Computed values

formula, symmetry, system, functional, remark, result, measured
TiWCoCu, Pmmm, "+2% uniaxial strain along [001], other dimensions held", PBEsol, without LO-TO splitting, highest zone-center phonon frequency 321 cm⁻¹, -
2H-SnS2, "P-3m1, #164", under biaxial strain of -3% in the (0001) plane, rev-vdW-DF2, without LO-TO splitting, highest zone-center phonon frequency 350 cm⁻¹, "unstrained SnS2 (P-3m1): highest zone-centre phonon 339 cm⁻¹ (single crystal, room-temperature far-infrared reflectivity)"
MgScTa, "I4mm, #107", -, PBEsol, -, formation energy 0.12 eV per atom, -
LaCu4In, "F-43m, #216", -, SevenNet-0 (machine-learned potential), -, longitudinal speed of sound in a polycrystal 3.827 km/s; transverse speed of sound in a polycrystal 1.485 km/s; elastic Debye temperature 195.5 K, -
VMoN, Imma, on the lattice of TiMoN, HSEsol, -, calculated band gap 0.00 eV, -
ordered Cs1.5Li1.5P, "R-3m, #166", -, r2SCAN+D3(BJ)-ATM, -, mean electron effective mass 0.25 electron masses, -
Ca2AuP, "R3m, #160", -, LDA, doubtful: it includes the strain energy of another functional's geometry, formation energy -0.84 eV per atom, -
CuSnF6, P-1, -1.5% uniaxial strain along [010], r2SCAN+rVV10, -, volume 12.4 Å³ per atom, unstrained CuSnF6 (P-1): volume 13.44 Å³/atom (diffraction)
ScSb3Se2Te4, "R3m, #160", -, HSE06+D3(BJ), -, calculated smallest direct gap 0.485 eV, -
IrCoAl2, "Fm-3m, #225", -, optB88-vdW, -, density of states within about 0.2 eV of the Fermi level 0.473 states/eV per atom; mean Fermi velocity 3.330 10⁵ m/s, -
LaSbO4, "C2/c, #15", -, r2SCAN, -, formation energy -2.54 eV per atom, -
Ir3In, "Pm-3m, #221", -, HSE06, -, calculated band gap 0.00 eV, -
Sn2BiSbSe5, "R3m, #160", -, LAK, doubtful: it includes the strain energy of another functional's geometry, formation energy -0.25 eV per atom, -
LaInGe2, "P-3m1, #164", -, r2SCAN, -, calculated band gap 0.00 eV, -
ScZrRh6, "P4/mmm, #123", -, vdW-DF3-opt1, doubtful: it includes the strain energy of another functional's geometry, formation energy -0.68 eV per atom, -
CsCuAlF6, "C2, #5", -, r2SCAN, -, net magnetic moment 0.11 μB per atom, -
CdIn4P4Se, "R3m, #160", -, vdW-DF, doubtful: the gap is so narrow that the bands may be crossed or inverted, calculated smallest direct gap 0.144 eV, -
MgSc2HfO6, "R-3, #148", -, MACE-MPA-0 (machine-learned potential), -, volume 12.5 Å³ per atom, -
CsSnH, "Ama2, #40", -, HSE06, -, lowest optical phonon at the zone centre (negative if imaginary) 32.88 cm⁻¹, -
Ag4CdN2, "R-3m, #166", -, LDA, -, formation energy 0.85 eV per atom, -
InGa2B2P5, "R3m, #160", -, PBEsol, -, formation energy -0.06 eV per atom, -
ZrAuAg2, "I-4m2, #119", -, r2SCAN+SOC, -, volume 18.3 Å³ per atom, -
Ag2CuZn, "C2/m, #12", -, HSE06, -, calculated band gap 0.00 eV, -
titanite-type CaGe2O5, "C2/c, #15", under biaxial strain of +1% in the (001) plane, r2SCAN, -, longest distance from Ca to its first shell of neighbours 2.499 Å; strain normal to the (001) plane -0.626 %, -